Simulation summary

crystal; symmetry; system; theory; volume [Å3/atom]; expt.
NaNO3; R32; -; vdW-DF-cx; 13.1; NaNO3 (R-3c): volume 12.28 Å³/atom (diffraction)
ilmenite-type MgO3Sn; R-3; -; r²SCAN; 11.3; -
As2Ru3; P-3m1; -; DFT-LDA; 14.8; -
AlAu3Ga2O6; C2/m; -; HISS; 11.6; -
Cl6Cs2IrTl; Fm-3m; -; r²SCAN; 30.7; -
Pb2CdSn3S6; C2/m; -; MS0; 25.2; -
In4NiRh2; I4/mmm; -; GGA-PBEsol; 17.8; -
Al2Bi3GaH3Rb3; R3; +3% uniaxial deformation along [1-100]; SevenNet-0+D3(BJ) (machine-learned potential); 28.8; -
BaO6S2Sr; R-3; -; rMS-RPBEl; 18.2; -
Li2PdSb; F-43m; -; r²SCAN; 16.0; -
L12 AlPt3; -; -; OFR2; 14.6; -
CoCu2Ni; P4/mmm; -; MACE-MPA-0 (machine-learned potential); 11.5; -
rock-salt MgO; -; +1% uniaxial deformation along [111]; LC-ωPBE; 9.3; unstrained MgO (Fm-3m): volume 9.35 Å³/atom (300 K, diffraction)
MgCdZnS3; R3m; -; r²SCAN; 22.5; -
LiLaScCd; F-43m; -; HSE03; 26.2; -
Sc2PdAu3; P4mm; -; MACE-MPA-0 (machine-learned potential); 18.5; -
Co4Mg3Si4; I-43m; -; r²SCAN; 14.5; -
P2Pd; C2/c; -2.4% uniaxial deformation along [001]; MACE-MPA-0 (machine-learned potential); 17.0; -
Cd5SSeTe3; Cm; -; r²SCAN; 31.7; -
CdPb2Se4Sn; R3m; -0.8% uniaxial deformation along [0001]; SCAN+rVV10; 26.7; -
Ga2O5Zn2; R3m; -1.5% (10-10) biaxial strain; MACE-MPA-0 (machine-learned potential); 11.3; -
Ge2MoSi2Zr; C2/m; -; GGA-PBEsol; 15.6; -
NaO2Tb; I41/amd; +0.5% (001) biaxial strain; PET-OMat-S (machine-learned potential); 14.2; -
MoSSe; Pmn21; -; r2SCAN+rVV10; 19.8; -